Computed values

tetragonal BaCu4O4Ra [I-4m2, no. 119] was studied in DFT-HSE06, where its theoretical Eg^dir equals 2.57 eV.
kieserite (MgSO4·H2O) was studied in DFT-r2SCAN, where its theoretical Eg^dir equals 6.45 eV.
Within DFT-r2SCAN, orthorhombic AgCaFS [Ibca, no. 73] is found to have a theoretical Eg^dir of 2.65 eV.
Within DFT-HSE06, rhombohedral HfI6Li2 [R-3, no. 148] is found to have a theoretical Eg^dir of 3.11 eV.
Y2Ge3Cl12 [P-3] was studied in DFT-HSE06, where its theoretical Eg^dir equals 4.21 eV.
monoclinic K2O3Zn2 [P2_1/c, no. 14] was studied in DFT-HSE06, where its theoretical Eg^dir equals 3.15 eV.
rhombohedral BrKO3 [R3m, no. 160] was studied in DFT-HSE06, where its theoretical Eg^dir equals 5.20 eV.
triclinic CaMgO6Si2 [P1, no. 1] was studied in DFT-r2SCAN, where its theoretical Eg^dir equals 5.44 eV.
Within DFT-HSE06, Ge3SiO8 [P21/c] is found to have a theoretical Eg^dir of 4.34 eV.
beta-BiKSe2 was studied in DFT-HSE06, where its theoretical Eg^dir equals 2.11 eV. When BiKSe2 (alloy, Fm-3m) is measured, the band gap is 0.84 eV (diffuse reflectance).
Within DFT-HSE06, trigonal Br2ClK3 [P-3m1, no. 164] is found to have a theoretical Eg^dir of 5.70 eV.
monoclinic H2N2Th [P2_1/c, no. 14] was studied in DFT-HSE06, where its theoretical Eg^dir equals 3.93 eV.
Within DFT-HSE06, Na2Zn2O3 [P21/c] is found to have a theoretical Eg^dir of 2.72 eV.
Within DFT-HSE06, rhombohedral AlLuO3 [R-3, no. 148] is found to have a theoretical Eg^dir of 6.69 eV.
Within DFT-HSE06, orthorhombic ILuS [Pmmn, no. 59] is found to have a theoretical Eg^dir of 3.41 eV.
Within HSE06+D3, chalcopyrite As2SiZn [I-42d, no. 122] is found to have a theoretical Eg^dir of 1.70 eV, a crystallographic density Dx of 4.86 g/cc and a decomposition energy (negative if stable) of -101 meV atom⁻¹. In the lab, As2SiZn (I-42d) shows a smallest direct gap of 2.12 eV (300 K, reflectance spectra) and a density of 4.7 g/cm³ (chalcopyrite).